crystal  space group  functional  formation energy from the elements [eV/atom]  lab value
RbInS2  #15  optB88-vdW  -1.1  -
full-Heusler Pd2MnSn  -  r2SCAN+rVV10, corrected for spin-orbit coupling  -0.5  -
tetragonal PbTiO3  P4mm  HSE  -2.4  formation enthalpy -1198.7 kJ/mol, or -2.4847 eV/atom (macedonite, 298.15 K)
yellow-phase CsPbI3  -  vdW-DF2  -1.1  formation enthalpy -538.9 kJ/mol (solution calorimetry in DMSO)
B2 PdIn  -  r2SCAN+D4  -0.6  formation enthalpy -122.8 kJ/mol (powder, 320 K, liquid-tin solution calorimetry)
wakefieldite (CeVO4)  -  BEEF-vdW  -3.0  -
rocksalt LaSe  -  RPBE  -1.9  formation enthalpy -405 kJ/mol (cubic, 298 K)
D88 Zr5Si3  -  optB86b-vdW  -0.8  formation enthalpy -613 kJ/mol
Pt2Si  #139  r2SCAN+rVV10, corrected for spin-orbit coupling  -0.7  formation enthalpy -190 kJ/mol (298.15 K, calorimetry)
epsilon-Cu3Sn  #63  BLYP  0.1  Cu3Sn (phase not stated): formation enthalpy -8 kcal/mol (298 K)
lillianite (Pb3Bi2S6)  -  vdW-DF3-opt2  -0.5  -
Tl3AsS4  Pnma  SCAN  -0.4  -